Computed values

## CsKCd2P2 (No. 164)
WC results
theoretical electronic band gap: 0.23 eV

## BaAg2 (No. 191)
LDA results
N(E) within ~0.2 eV of EF: 0.396 states/eV per atom
average Fermi velocity: 6.028 10⁵ m/s

## Ni2Co3Pd (No. 187), -0.5% biaxial strain in the (11-20) plane
EAM (force field) results
total energy per atom referenced to zero strain: 0.459 meV per atom
average in-plane stress (tensile positive): -1.240 GPa

## FeNi2MgN (No. 123)
PBEsol results
K0: 188 GPa

## K2Li2TiSe4 (C2/m)
PET-OMat-S (machine-learned potential) results
min. optical phonon freq. at Γ (imag. as negative): -122.0 cm^-1

## wurtzite ZnTe (P63mc), +1.5% uniaxial strain along [0001]
MACE-MPA-0 (machine-learned potential) results
volume per atom: 30.2 Å³/atom
lab value: unstrained ZnTe (P63mc): volume = 27.59 Å³/atom (diffraction)

## La2Au3Sb (Pmm2)
PBEsol results
formation energy from the elements: -0.85 eV/atom

## LaNi (No. 166)
HSE06 results
min. optical phonon freq. at Γ (imag. as negative): 26.50 cm^-1

## Hf3Se4Te2 (No. 156)
r2SCAN+D3(BJ) results
N(E) within ~0.2 eV of EF: 0.127 states/eV per atom

## Ba3FeBi2O9 (No. 164), +6.75% shear strain between [11-20] and [1-100]
PET-OMat-S (machine-learned potential) results
min. optical phonon freq. at Γ (imag. as negative): 34.16 cm^-1

## MgHgSe2 (Cm)
HSE06 results
lattice constant a: 14.24 Å
lattice parameter b: 4.309 Å
cell parameter along the c axis: 7.380 Å
density: 5.707 g/cc
mean nearest-neighbour (NN) spacing: 2.601 Å
cell angle beta (conventional cell): 100.2 degrees

## Al3P2As (No. 119), +1% biaxial strain in the (110) plane
PBEsol results
min. optical phonon freq. at Γ (imag. as negative): 102.0 cm^-1
isotropic average of the lattice thermal conductivity tensor at 300 K: 41.12 W m⁻¹ K⁻¹
lattice thermal conductivity perpendicular to the c axis at 300 K: 46.60 W m⁻¹ K⁻¹
average lattice thermal conductivity of the isotopically pure crystal at 300 K: 41.12 W m⁻¹ K⁻¹

## Nb4Ru2Mo3 (No. 164)
PBEsol results
elastic stiffness constant C33: 368.3 GPa
elastic stiffness constant C44: 113.6 GPa
νH: 0.319
isotropic aggregate VP: 6.198 km/s
polycrystalline transverse sound velocity: 3.197 km/s
Debye temperature (elastic): 424.6 K

## Rb2CAs2 (No. 12)
optB86b-vdW results
volume per atom: 34.2 Å³/atom

## SrPtGa3 (No. 107)
r2SCAN results
electron-phonon resistivity at 300 K: 18.4 μΩ·cm

## KNaLiAlH6 (F-43m)
HSE06 results
remark: doubtful: it includes the strain energy of another functional's geometry
mixing enthalpy with respect to Fm-3m K2LiAlH6 and Fm-3m Na2LiAlH6: 8.302 meV per atom

## LaZrPd2Ge2 (No. 164), on the lattice of LaZrNi2Ge2
r2SCAN results
N(E) within ~0.2 eV of EF: 0.412 states/eV per atom

## Mg2SCl2 (No. 164)
HSE06+D3(BJ) results
volume per atom: 19.5 Å³/atom

## BaAgS2 (No. 123)
r2SCAN-L results
volume per atom: 26.1 Å³/atom

## Ti4GaSnN2 (No. 187), on the lattice of Zr4GaSnN2
PBEsol results
phonon resistivity ρph perpendicular to c at T = 300 K: 36.97 μΩ·cm
phonon contribution to the c-axis resistivity at 300 K: 182.6 μΩ·cm
electron-phonon interaction constant lambda: 0.594
electronic mean free path at T = 300 K: 3.063 nm

## TiRh2Al3 (P4/mmm), -0.75% biaxial strain in the (001) plane
r2SCAN results
N(E) within ~0.2 eV of EF: 0.392 states/eV per atom
total energy per atom referenced to zero strain: 1.159 meV per atom
average in-plane stress (tensile positive): -1.534 GPa

## Al3InSnO8 (No. 8)
r2SCAN0 results
remark: doubtful: it includes the strain energy of another functional's geometry
mixing enthalpy with respect to C2/m In4SnO8 and C2/m Al4SnO8: 14.25 meV per atom

## Pt4Ag (No. 87)
r2SCAN results
N(E) within ~0.2 eV of EF: 1.078 states/eV per atom

## Ga5P3As2 (No. 119)
LDA results
formation energy from the elements: -0.38 eV/atom